Simulation summary

compound, symmetry, system, method, result, observed
CsBi2F7, "Cmmm, no. 65", "(100) slab, 7.3 Å slab", r²SCAN+SOC, computed smallest direct gap 3.240 eV, -
SnGeSeTe, "R3m, no. 160", "(010) slab, 8.3 Å slab", DFT-PBEsol, computed smallest direct gap 0.716 eV, -
SiTe, Cmc21, "sheet, 2 layers", DFT (LDA), computed smallest direct gap 0.508 eV, -
ZrSe2, "P-6m2, no. 187", "2D sheet, layer count 1", rev-vdW-DF2, computed smallest direct gap 1.073 eV, bulk ZrSe2 (P-3m1): smallest direct gap = 1.61 eV
BaCu2Se2, "P-3m1, no. 164", "(11-20) slab, 4.2 Å slab", MS-B86bl, computed smallest direct gap 1.339 eV, "BaCu2Se2 (Pnma): optical gap = 1.8 eV (roughly, at room temperature, by optical transmission and diffuse reflectance, on a polycrystal)"
GaAlN2, Cm, "(010) surface, 7.9 Å film", DFT-r2SCAN, computed smallest direct gap 2.642 eV, -
As2Se3, "P-3m1, no. 164", "2D sheet, layer count 1", HSE06+D3, computed smallest direct gap 1.476 eV; directional harmonic mean hole mass ⟨1/m_h*⟩⁻¹ 0.458 m_0, "bulk As2Se3 (phase not stated): smallest direct gap = 2.0 eV (single crystal, 300 K, optical absorption)"
SnGeTe2, Cm, "(010) surface, 4.3 Å film", DFT-HSE06, computed smallest direct gap 1.006 eV, -
CdSbSe2I, "C2/m, no. 12", -, rev-vdW-DF2, computed smallest direct gap 1.098 eV, -
MgCd2Hg2Te5, "Imm2, no. 44", "(100) slab, 9.2 Å slab", DFT-HSE06, computed smallest direct gap 1.825 eV, -
Hg2Zn3Se3Te2, Cm, "(010) surface, 4.2 Å film", r²SCAN+D3(BJ)-ATM, computed smallest direct gap 2.097 eV, -
Sc2BiSbTe6, "Cm, no. 8", "2D sheet, 2L", HSE06+D3, computed smallest direct gap 1.486 eV, -